Simulation summary

Within DFT (PBEsol), WMoN2 (space group P-3m1) (+0.5% uniaxial strain along [0001]) is found to have an electronic DOS in a window of about ±0.2 eV centered on the Fermi energy of 0.441 states/eV per atom, a mean magnitude of the group velocity on the Fermi surface of 7.347 10⁵ m/s, an E(ε) − E(0) of 0.494 meV atom⁻¹ and a uniaxial stress (tension positive) of 3.356 GPa.
AlN$_5$Sc$_4$ (space group C2/m) was studied in LAK (remark: doubtful: it includes the strain energy of another functional's geometry), where its enthalpy of formation equals -1.87 eV atom⁻¹.
Within rigid-ion Morse (force field), Li$_8$O$_6$Ti (space group R-3) is found to have a V/N of 8.5 A^3/atom.
In experiments on CdSe (P63mc), the volume is 28.05 Å³/atom (diffraction). wurtzite CdSe (space group P63mc) was studied in rVV10, where its V/N equals 30.2 A^3/atom.
As$_2$NiSn (space group R3m) (uniaxially strained by +2% along [11-20], zero transverse strain) was studied in PET-OMAD-S (machine-learned potential), where its E(ε) − E(0) equals 2.890 meV atom⁻¹ and its uniaxial stress (tension positive) equals 2.040 GPa.
Within DFT (PBE), Al$_2$N$_7$Sc$_5$ (space group R-3m) is found to have a calculated band gap of 0.33 eV.
Within DFT (PBE), AgAlB$_4$C$_4$ (space group P2/m) is found to have a lattice parameter a of 4.716 Å, a cell length b of 2.767 Å, a lattice parameter c of 7.647 Å, a crystallographic density D$_x$ of 3.884 g/cm3, an average nearest-neighbor distance of 1.686 Å and an angle β between the conventional lattice vectors a and c of 104.4 degrees.
Experiment gives unstrained NiSi (Pnma) a volume of 12.10 Å³/atom (diffraction). NiSi (space group Pmmn) (-2.25% uniaxial strain along [100]) was studied in DFT (PBEsol), where its V/N equals 11.2 A^3/atom.
Co$_2$RuSi$_8$Ti (space group Pmmm) was studied in r2SCAN meta-GGA, where its V/N equals 13.8 A^3/atom.
Ag$_3$La (space group R-3m) (at 12 GPa) was studied in DFT (PBEsol), where its electronic DOS in a window of about ±0.4 eV centered on the Fermi energy equals 0.650 states/eV per atom.
Within DFT (PBEsol), an isolated sheet of GaSe is found to have a conduction band minimum below the vacuum level of 4.06 eV.
MgO (space group P6$_3$mc) was studied in DFT (PBE), where its directionally averaged hole effective mass (harmonic mean) equals 1.066 m₀.
NaYGe2O6 (space group P4/mmm) (at 16 GPa) was studied in GW (G0W0@PBE), where its calculated band gap equals 4.13 eV.
Within r2SCAN meta-GGA, AlTa$_4$Te$_8$ (space group F-43m) (remark: doubtful: it includes the strain energy of another functional's geometry) is found to have an enthalpy of formation of -0.43 eV atom⁻¹.
C$_3$Nb$_3$Y (space group P-6m2) (ε$_{biax}$ = -1.5% in the (0001) plane) was studied in DFT (PBE), where its lattice parameter a equals 3.424 Å, its lattice parameter c equals 11.04 Å, its crystallographic density D$_x$ equals 5.982 g/cm3, its average nearest-neighbor distance equals 2.114 Å, its minimum first-shell distance around Nb equals 1.977 Å and its longest center-to-vertex distance in the Nb coordination polyhedron equals 2.396 Å.
Within DFT (PBE), In3Ga3WO12 (space group R3) (+2% biaxial strain in the (0001) plane) is found to have a calculated smallest direct gap of 1.999 eV.
Within DFT (PBEsol), GeN$_4$SiZn$_2$ (space group Pc) is found to have a directionally averaged hole effective mass (harmonic mean) of 0.706 m₀.
CdO$_3$Sn (space group R32) (+3% biaxial strain in (0001), no Poisson relaxation) was studied in DFT (PBEsol) (remark: without LO-TO splitting), where its maximum zone-center phonon frequency (no LO-TO splitting) equals 562 cm-1.
Al$_2$O$_5$Si (space group C2/c) was studied in MACE-MPA-0 (machine-learned potential), where its relative energy vs. the Pnma polymorph equals 97.94 meV atom⁻¹.
As$_3$In$_5$P$_2$ (space group R3m) was studied in SevenNet-0 (machine-learned potential), where its enthalpy of formation equals -0.22 eV atom⁻¹.
Within rVV10, B6N5Sb (space group R32) is found to have a calculated band gap of 0.81 eV.
WMo3S8 (space group Pmm2) (+2% biaxial strain in the (010) plane) was studied in GFN1-xTB (tight binding) (remark: doubtful: it relaxed to a cell whose proportions differ from the given one's by over 8%), where its directionally averaged hole effective mass (harmonic mean) equals 0.871 m₀, its E(ε) − E(0) equals 8.466 meV atom⁻¹ and its average in-plane stress (tensile positive) equals 3.736 GPa.
Within PBEsol+D3(BJ), an isolated sheet of CuI (+3% in-plane uniaxial strain perpendicular to the shortest lattice vector) is found to have an E$_{vac}$ − E$_{VBM}$ of 4.63 eV.
Within PET-OMAD-S (machine-learned potential), AuSi$_3$Sr (space group I4mm) (ε$_{biax}$ = +2.25% in the (001) plane) is found to have a V/N of 19.4 A^3/atom.
Within optB88-vdW, InO$_3$Sc (space group P6$_3$/mmc) is found to have a calculated smallest direct gap of 2.428 eV.
Within revPBE, AuO$_2$Rb (space group Cmcm) (+2.4% biaxial strain in (001), no Poisson relaxation) is found to have an E(ε) − E(0) of 4.224 meV atom⁻¹ and an average in-plane stress (tensile positive) of 1.066 GPa.
Cu2CdSnO4 (space group P-3m1) (at 5 GPa) was studied in DFT (PBEsol) (remark: doubtful), where its spin polarisation in the vicinity of the Fermi level equals -43.70 %.
CoCrO$_4$ (space group Pnma) (under +3% shear between [001] and [100]) was studied in DFT (PBEsol), where its average nearest-neighbor distance equals 1.706 Å, its minimum first-shell distance around Cr equals 1.639 Å and its longest center-to-vertex distance in the Cr coordination polyhedron equals 1.729 Å.
An isolated sheet of HfSe$_4$Ti was studied in DFT (PBE), where its lattice parameter a equals 3.663 Å, its cell length b equals 6.344 Å, its average nearest-neighbor distance equals 2.605 Å, its separation of the outermost nuclei along the surface normal equals 3.171 Å, its minimum first-shell distance around Se equals 2.592 Å and its longest center-to-vertex distance in the Se coordination polyhedron equals 2.668 Å.
Within r2SCAN+D3(BJ), GeO$_4$Th (space group I4$_1$/a) (ε$_{biax}$ = +1.5% in the (001) plane) is found to have a conduction-band effective mass of 0.65 m₀.
Within PBE+D3(BJ), AgCl$_4$In (space group C2/m) (+1.5% biaxial strain in (100), no Poisson relaxation) is found to have an ε$_s$ of 7.5.
rock-salt MgS (space group Fm-3m) (ε$_{biax}$ = -1% in the (001) plane) was studied in DFT-LDA, where its conduction-band effective mass equals 0.34 m₀.